- rutile-type manganese(II) fluoride, neutral fluorine vacancy (VF), 24-atom simulation cell: B3LYP calculated largest energy gap near the Fermi level 2.170 eV, calculated HOMO-LUMO gap 1.548 eV, total spin moment per cell 1 μ_B, maximum site-projected spin moment 4.655 μ_B; vs measured: undoped MnF2 (rutile, P42/mnm): band gap 9.0 eV
- In2GaAlN4 in I-4, Si substituting for In (site 2 of 2), 1 in 8: WC calculated largest energy gap near the Fermi level 1.287 eV, calculated HOMO-LUMO gap 0.000 eV
- ordered In0.2Ga0.8As in No. 82: revPBE calculated largest energy gap near the Fermi level 0.391 eV, calculated HOMO-LUMO gap 0.391 eV; vs measured: In0.2Ga0.8As (alloy, F-43m): band gap 1.13 eV (film, 300 K, direct, epitaxial single crystal on (100) GaAs, n = 1e17 to 1e18 cm-3, electroreflectance)
- tin diselenide (SnSe2) in No. 122, arsenic atom occupying a selenium lattice site (AsSe), 1 out of 20: HSE06@PBE calculated largest energy gap near the Fermi level 1.325 eV, calculated HOMO-LUMO gap 1.325 eV, total spin moment per cell 1 μ_B, maximum site-projected spin moment 0.290 μ_B; vs measured: undoped SnSe2 (P-3m1): band gap 1.21 eV (300 K, piezoreflectance)